First-principles data

- monoclinic Au4In3SnSb4 in Cm: r²SCAN lattice parameter a 8.077 angstrom, cell length b 4.677 angstrom, lattice constant c 16.30 angstrom
- monoclinic Cs2PdSb2 in C2/c, copper replacing palladium, site fraction 1/6: r²SCAN lattice parameter a 7.703 angstrom, cell length b 15.18 angstrom, lattice constant c 6.792 angstrom, average nearest-neighbor distance at the 4-coordinate dopant site 2.619 angstrom, ΔV_atom/V_atom -0.914 %
- monoclinic Ga2AlAsSb2 in P2, tin replacing antimony (site 3 of 3), site fraction 1/8: r²SCAN lattice parameter a 5.959 angstrom, cell length b 5.980 angstrom, lattice constant c 9.519 angstrom, average nearest-neighbor distance at the 4-coordinate dopant site 2.608 angstrom, ΔV_atom/V_atom 0.072 %
- monoclinic ZrSn3S4Se4 in C2/m, arsenic replacing sulfur (next to 3 Sn), As doping level: 25%: r²SCAN lattice parameter a 13.39 angstrom, cell length b 7.577 angstrom, lattice constant c 7.744 angstrom, average nearest-neighbor distance at the 3-coordinate dopant site 2.703 angstrom, ΔV_atom/V_atom 1.535 %
- rhombohedral ScTlTe2 in R-3m, arsenic replacing tellurium, site fraction 1/14: r²SCAN lattice parameter a 4.252 angstrom, lattice constant c 23.83 angstrom, average nearest-neighbor distance at the 3-coordinate dopant site 2.721 angstrom, ΔV_atom/V_atom -2.400 %
- monoclinic CsGaS3 in P21/c: r²SCAN lattice parameter a 7.661 angstrom, cell length b 12.63 angstrom, lattice constant c 6.469 angstrom
- trigonal TaW3Se5Te3 in P3m1, arsenic replacing selenium (site 1 of 5), site fraction 1/15: r2SCAN+rVV10 lattice parameter a 3.431 angstrom, lattice constant c 26.73 angstrom, average nearest-neighbor distance at the 3-coordinate dopant site 2.523 angstrom, ΔV_atom/V_atom -0.441 %
- Li2MgCl4 in Cmmm, Ca substituting for Mg, 1 in 4: r²SCAN lattice parameter a 7.261 angstrom, cell length b 10.40 angstrom, lattice constant c 3.676 angstrom, average nearest-neighbor distance at the 6-coordinate dopant site 2.679 angstrom, ΔV_atom/V_atom 3.074 %
- trigonal Zr3Se2Te4 in P-3m1, tin replacing zirconium (next to 6 Te), site fraction 1/12: r2SCAN+D3(BJ) lattice parameter a 3.930 angstrom, lattice constant c 19.75 angstrom, average nearest-neighbor distance at the 6-coordinate dopant site 2.942 angstrom, ΔV_atom/V_atom 1.330 %
- trigonal WMo3SSe7 in P3m1: rVV10 lattice parameter a 3.337 angstrom, lattice constant c 26.11 angstrom
- MnCu2Al Heusler alloy: r²SCAN lattice parameter a 5.906 angstrom [measured: a = 5.937 Å (L2_1 Heusler)]
- orthorhombic Ta2O5 in Cmmm, selenium replacing oxygen (site 3 of 3), Se doping level: 5%: HSE06 lattice parameter a 3.779 angstrom, cell length b 13.71 angstrom, lattice constant c 3.785 angstrom, average nearest-neighbor distance at the 2-coordinate dopant site 2.662 angstrom, ΔV_atom/V_atom 1.876 %
- rhombohedral Sc2Rh4ZnSn in R-3m, lithium replacing zinc, site fraction 1/4: r²SCAN lattice parameter a 4.445 angstrom, lattice constant c 21.80 angstrom, average nearest-neighbor distance at the 8-coordinate dopant site 2.722 angstrom, ΔV_atom/V_atom 0.019 %
- rhombohedral Sc3BSn in R-3m: r²SCAN lattice parameter a 6.574 angstrom, lattice constant c 8.048 angstrom
- trigonal KLi2AcBi2 in P-3m1: r²SCAN lattice parameter a 4.917 angstrom, lattice constant c 9.186 angstrom
- monoclinic Cd2HgZnTe4 in Pm: r²SCAN lattice parameter a 7.480 angstrom, cell length b 4.540 angstrom, lattice constant c 7.900 angstrom
- Cs4FeO3 in P-1: HSE06 lattice parameter a 7.094 angstrom, cell length b 7.140 angstrom, lattice constant c 10.07 angstrom
- rhombohedral Sc4AuCu2Ga in R-3m: r²SCAN lattice parameter a 4.670 angstrom, lattice constant c 22.93 angstrom
- rhombohedral Zr5S8 in R-3m: r²SCAN lattice parameter a 7.280 angstrom, lattice constant c 17.98 angstrom
- Zr2RhPt3Si4 in P-4m2: r²SCAN lattice parameter a 3.865 angstrom, lattice constant c 10.65 angstrom
- tetragonal Mo2GeSi3 in P4mm, lead replacing germanium, site fraction 1/4: r²SCAN lattice parameter a 3.257 angstrom, lattice constant c 8.055 angstrom, average nearest-neighbor distance at the 10-coordinate dopant site 2.776 angstrom, ΔV_atom/V_atom 3.261 %
- Ta3O7F in Cmmm: HSE06 lattice parameter a 6.435 angstrom, cell length b 10.71 angstrom, lattice constant c 3.834 angstrom, calculated density 8.471 g/cm3, mean nearest-neighbour (NN) spacing 1.965 angstrom, closest atom–atom distance 1.917 angstrom [measured: a = 6.478, b = 10.496, c = 3.907 Å (on the paper's own axes)]
- FeCo3Ga4 in P4/mmm: r²SCAN (remark: doubtful) lattice parameter a 2.833 angstrom, lattice constant c 11.94 angstrom, calculated density 8.866 g/cm3, mean nearest-neighbour (NN) spacing 2.480 angstrom, mean Co–neighbor distance (8 nearest neighbors) 2.462 angstrom
- monoclinic Si3CGe2 in Cm: r²SCAN lattice parameter a 12.11 angstrom, cell length b 3.659 angstrom, lattice constant c 5.172 angstrom
- 9R-BaSiO3, nickel replacing silicon (site 1 of 2), Ni doping level: 8.33%: HSE06 lattice parameter a 5.532 angstrom, lattice constant c 20.02 angstrom, average nearest-neighbor distance at the 6-coordinate dopant site 1.848 angstrom, ΔV_atom/V_atom 0.300 %
- monoclinic NbMoS3Se in Cm: rVV10 lattice parameter a 12.49 angstrom, cell length b 3.339 angstrom, lattice constant c 11.55 angstrom, calculated density 5.055 g/cm3, mean nearest-neighbour (NN) spacing 2.479 angstrom, lattice parameter β (conventional cell) 97.08 °
- AcRhH6 in R-3m: r²SCAN lattice parameter a 4.805 angstrom, lattice constant c 12.14 angstrom
- tetragonal Fe3Co3Pd in I4mm: PBEsol lattice parameter a 2.767 angstrom, lattice constant c 21.04 angstrom, calculated density 9.293 g/cm3, mean nearest-neighbour (NN) spacing 2.415 angstrom, mean Pd–neighbor distance (14 nearest neighbors) 2.737 angstrom
- WNi4 in I4/m, Mo substituting for W, 25% Mo: r²SCAN lattice parameter a 5.681 angstrom, lattice constant c 3.516 angstrom, average nearest-neighbor distance at the 12-coordinate dopant site 2.526 angstrom, ΔV_atom/V_atom -0.063 %
- orthorhombic MnFePtNi5 in Pmmm: r²SCAN lattice parameter a 3.583 angstrom, cell length b 5.108 angstrom, lattice constant c 5.130 angstrom
- cubic Au3Cu in Pm-3m, zinc replacing gold, site fraction 1/24: r²SCAN lattice parameter a 4.004 angstrom, average nearest-neighbor distance at the 12-coordinate dopant site 2.792 angstrom, ΔV_atom/V_atom -0.630 %
- hexagonal AgCuFe2O4 in P-6m2, manganese replacing silver, site fraction 1/4: r²SCAN lattice parameter a 3.032 angstrom, lattice constant c 11.88 angstrom, average nearest-neighbor distance at the 2-coordinate dopant site 1.919 angstrom, ΔV_atom/V_atom -0.503 %